Simulation summary

Crystal & Symmetry & Case & Method & Remark & Theoretical E$_{g}$ [eV] & measured \\
\hline
Cd3 Hg3 S3 Se2 Te1 & #8 & - & r2SCAN+rVV10 & - & 0.00 & - \\
3R-MoSSe & R3m & -0.75% biaxial strain in the (0001) plane & GW (G0W0@HSE06) & doubtful: the step to a band edge, which was taken from another method's bands, may not hold here & 1.42 & MoSSe (P3m1): optical gap 1.68 eV (film, 1 layer, photoluminescence) \\